First-principles data

According to PBE, VSi (space group Cmmm) has a mean density of states in a window of roughly ±0.2 eV centred on E_F of 0.724 states/eV per atom and an average v_F of 4.471 10⁵ m/s.

According to PBE0, 2H-SnS2 (space group P-3m1) (+3.6% shear strain between [1-100] and [0001]) has a calculated E_g of 2.80 eV. When unstrained SnS2 (P-3m1) is measured, the band gap is 2.14 eV (300 K, optical absorption).

At the PBE level, zinc-blende InP (+2% biaxial strain in the (001) plane) shows a volume of 26.9 Å3/atom. Measurements on unstrained InP (F-43m) find a volume of 25.27 Å³/atom (diffraction).

At the revTPSS level, ordered TiNbSi1.25Ge0.75 (space group Pm) (+1.5% uniaxial strain along [100], other dimensions held) shows a mean density of states in a window of roughly ±0.4 eV centred on E_F of 0.544 states/eV per atom.

At the PBE level, Ba2Cd2BiAsF2 (space group P4mm) (-0.5% biaxial strain in the (001) plane) shows a volume of 25.7 Å3/atom.

According to PBEsol, InI (space group Cmcm) (+1.6% uniaxial strain along [010], other dimensions held) has an average electron effective mass of 0.18 m_e.

At the PBE level, CaPd2P2 (space group I4/mmm) shows a formation energy of -0.86 eV per atom.

According to PBE, Mn2PdSSe2 (space group P3m1) has a mean density of states in a window of roughly ±0.2 eV centred on E_F of 0.324 states/eV per atom, an electron spin polarization in an energy window around E_F of 66.56 % and a maximum local spin moment of 3.864 Bohr magnetons.

At the MACE-MPA-0 (machine-learned potential) level, ordered Hf0.5Zr0.5 (space group P-6m2) shows a volume of 23.0 Å3/atom.

According to MACE-MPA-0 (machine-learned potential), Ga3V3N8 (space group P-6) (+1.6% uniaxial strain along [11-20]) has a strain-induced change in total energy of 0.563 meV/atom and a uniaxial normal stress (compression negative) of 0.791 GPa.

At the PET-OMat-S (machine-learned potential) level, PtAu (space group P-6m2) (+0.5% uniaxial strain along [0001]) shows a strain-induced change in total energy of 0.192 meV/atom and a uniaxial normal stress (compression negative) of 0.732 GPa.

At the PBEsol level, CdLaScO4 (space group I4mm) shows an average electron effective mass of 0.68 m_e.

At the rigid-ion Morse (force field) level, Ba2SnTiO6 (space group Fm-3m) (-2% uniaxial strain along [110]) shows a strain-induced change in total energy of 4.126 meV/atom and a uniaxial normal stress (compression negative) of -4.981 GPa.

According to PBEsol, forsterite (Mg2SiO4) (space group Pnma) has a cell length a of 10.19 angstrom, a b of 5.980 angstrom, a lattice parameter c of 4.763 angstrom, a ρ of 3.219 g/cc, a nearest-neighbor distance averaged over all atoms of 1.763 angstrom and a shortest center-to-vertex distance in the Mg coordination polyhedron of 2.044 angstrom. In the lab, it shows a = 10.187, b = 5.977, c = 4.75 Å (298 K, diffraction, on the paper's own axes) and a density of 3.2 g/cm³ (forsterite).

According to r²SCAN, hcp Cu has a lowest q = 0 optical phonon frequency ν_opt (minus sign if imaginary) of 109.3 cm-1.

According to PBE, CaF2-type CoSi2 (remark: without LO-TO splitting) has a highest phonon wavenumber at q = 0 (without LO–TO splitting) of 331 cm-1.

At the LAK level, LiCuInS3 (space group Imm2) (at 6 GPa) shows a mean density of states in a window of roughly ±0.2 eV centred on E_F of 0.362 states/eV per atom.

According to PBE, Pt3NiGe2Si2 (space group Pm) (+2.4% biaxial strain in the (001) plane) has a mean density of states in a window of roughly ±0.2 eV centred on E_F of 0.273 states/eV per atom, a strain-induced change in total energy of 11.59 meV/atom and an average in-plane stress (tensile positive) of 4.921 GPa.

According to SevenNet-0 (machine-learned potential), Nb4O5S5 (space group P-1) has a volume of 22.9 Å3/atom.

According to LDA, KAsCO (space group R3m) (remark: doubtful: the cell is unstable against strain in DFT) has a C11 of 15.53 GPa, a C12 of 13.79 GPa, a C13 of 9.05 GPa, a C33 of 13.50 GPa and a C44 of -16.87 GPa.

According to PET-MAD-S 1.6 (machine-learned potential), MgCd5S3Se3 (space group P3m1) has a lowest q = 0 optical phonon frequency ν_opt (minus sign if imaginary) of 23.22 cm-1.

According to PBE, InCuH2O2 (space group P-4m2) (on the lattice of NaCuH2O2) has a mean density of states in a window of roughly ±0.2 eV centred on E_F of 0.125 states/eV per atom.

According to optB88-vdW, PbZrO2Se (space group P4/mmm) (at 5 GPa) has a calculated E_g of 1.00 eV.

At the PBE level, ordered Ga0.75Al0.25Sb0.75As0.25 (space group Amm2) shows a formation energy of -0.20 eV per atom.

At the r²SCAN+rVV10 level, WPtSe4 (space group P2/m) shows a formation energy of -0.25 eV per atom.

According to PET-OMAD-S (machine-learned potential), B2 CoGa (space group Pm-3m) (-3.6% uniaxial strain along [110]) has a lowest q = 0 optical phonon frequency ν_opt (minus sign if imaginary) of 223.2 cm-1.

According to GFN1-xTB (tight binding), GeSi2 (space group C2/m) has a volume of 22.7 Å3/atom.

According to PBEsol, CrMoN2 (space group P-3m1) (remark: doubtful) has a mean density of states in a window of roughly ±0.2 eV centred on E_F of 0.676 states/eV per atom and an average v_F of 4.367 10⁵ m/s.

According to PBE+D4, Al3PAs2 (space group C222_1) (remark: doubtful) has an average electron effective mass of 0.37 m_e.

At the PBE level, KMnS2 (space group C2/c) (+0.8% uniaxial strain along [100]) shows a maximum local spin moment of 1.715 Bohr magnetons, a strain-induced change in total energy of 0.082 meV/atom and a uniaxial normal stress (compression negative) of 0.194 GPa.

According to rigid-ion Morse (force field), Si2GeO6 (space group C222) (+1% uniaxial strain along [100]) has a volume of 14.9 Å3/atom.

At the B3LYP level, Rb2AuCuO2 (space group C2/m) shows a calculated min. direct gap of 2.651 eV.